DFT results

## Na3NbO8 [I-42m], +2% biaxial strain in the (001) plane, other dimensions held
PW91 results
theoretical minimum direct band gap: 2.735 eV

## Ba2 O6 Ti1 Zr1 [#123], ε_biax = -3% in the (001) plane
DFT (PBEsol) results
theoretical minimum direct band gap: 1.999 eV

## H2 Na2 O1 Te1 [#6], -2% [010] uniaxial strain
HSE06@PBE results
theoretical minimum direct band gap: 2.411 eV

## alpha-BeCl₂
DFT (PBE) results
theoretical minimum direct band gap: 6.745 eV

## Cd1 S1 [#186]
HSE06 hybrid DFT results
theoretical minimum direct band gap: 2.216 eV
measured: Cd1 S1 (sphalerite, F-43m): band gap = 2.42 eV (298 K)

## Cl4 Pt1 Rb2 [#123], +1% [110] uniaxial strain
DFT (PBEsol) results
theoretical minimum direct band gap: 1.950 eV

## C5 Si3 [#215], ε_biax = -0.75% in the (001) plane
PBE+D3 results
theoretical minimum direct band gap: 1.398 eV

## rutile GeO₂
GW (G₀W₀@PBE) results
theoretical minimum direct band gap: 3.281 eV
measured: band gap = 4.68 eV (rutile)

## Al7 Ga1 N8 [#6]
PBEsol0 results
theoretical minimum direct band gap: 5.703 eV

## Cl1 Tl1 [#63], ε_biax = +0.5% in the (100) plane
GLLB-SC results
theoretical minimum direct band gap: 4.036 eV
measured: unstrained Cl1 Tl1 (Pm-3m): smallest direct gap = 3.42 eV

## GeSiO4 [C2]
HSE06@PBE results
theoretical minimum direct band gap: 6.312 eV

## Ag1 Cu1 S1 [#63], uniaxial [100] strain of +2.4%, laterally clamped
r2SCAN meta-GGA results
theoretical minimum direct band gap: 0.647 eV
measured: unstrained Ag1 Cu1 S1 (room-temperature orthorhombic (beta), Cmc21): band gap = 0.9 eV (optical diffuse reflectance)

## O4 Si1 Sn1 [#4], +1.8% shear, axes [100] and [010]
HSE06@PBE results
theoretical minimum direct band gap: 4.379 eV

## 15R-ZnS [#160], +3.38% shear, axes [1-100] and [0001]
DFT (PBEsol) results
theoretical minimum direct band gap: 2.051 eV
measured: unstrained ZnS (F-43m): band gap = 3.7 eV (295 K, optical transmission)

## cuprite (Cu₂O)
HSE03 results
theoretical minimum direct band gap: 1.965 eV
measured: band gap = 2.17 eV (300 K, direct)

## corundum-type In₂O₃, ε_biax = +1.2% in the (0001) plane
HSE06@PBE results
theoretical minimum direct band gap: 2.321 eV
measured: unstrained In2O3 (bixbyite, Ia-3): band gap = 2.9 eV (direct)

## wurtzite BP, ε_biax = +1% in the (0001) plane
GW (G₀W₀@PBE) results
theoretical minimum direct band gap: 3.550 eV
measured: BP (F-43m): smallest direct gap = 4.25 eV (film, photo- and electroreflectance)

## GeSi3O8 [C2], +1.2% biaxial strain in the (001) plane
HSE06@PBE results
theoretical minimum direct band gap: 6.792 eV

## Hf1 O8 Zr3 [#25]
HSE06+D3(BJ) results
theoretical minimum direct band gap: 5.862 eV

## Ca1 O6 Pb1 Ti2 [#160]
DFT (PBE) results
theoretical minimum direct band gap: 2.526 eV

## Ba2 O7 Ta2 [#74], ε_biax = +2.25% in the (010) plane
revTPSS results
theoretical minimum direct band gap: 3.385 eV

## Ge2 O6 Sn1 Ti1 [#123]
DFT (PBEsol) results
theoretical minimum direct band gap: 1.915 eV

## C1 Ni1 O3 [#167]
PBE+U results
theoretical minimum direct band gap: 3.965 eV

## Cs1 F13 P4 [#82], uniaxial [001] strain of -2.25%, laterally clamped
HSE06@PBE results
theoretical minimum direct band gap: 6.386 eV